Simulation summary

AlTaO₄ (aluminium tantalate) in #12 by Boltzmann equation in r2SCAN → fraction of the phonon thermal conductivity carried by interband tunneling at 300 K (r2SCAN BTE) 1.72 %, ratio of maximum to minimum directional lattice thermal conductivity at 300 K from the Boltzmann transport equation with the r2SCAN functional 1.53, κ_lat along the lowest-conductivity axis (T = 300 K, r²SCAN) 15.0 W/m-K, mean relative spectral width of the phonon modes at 300 K from Boltzmann transport theory at the r²SCAN level 1.34 %, BTE-calculated mean phonon thermal conductivity κph at 300 K using the r²SCAN functional 17.84 W/m-K [experimental value: thermal conductivity = 3.9 W/(m K) (polycrystal, 94.5% dense, 298 K, laser flash with DSC heat capacity)]
Ag1 In1 Mg2 Se4 in #121 by r2SCAN+rVV10 → volume per atom 26.8 Å3/atom
Cu1 Mn2 O12 P3 in #2 by r²SCAN → modulus of elasticity in shear 45 GPa, elastic modulus (E) 111 GPa
In1 Sb1 Te4 in #12, (201) surface by r2SCAN+rVV10 → specific surface energy 0.22 J/m^2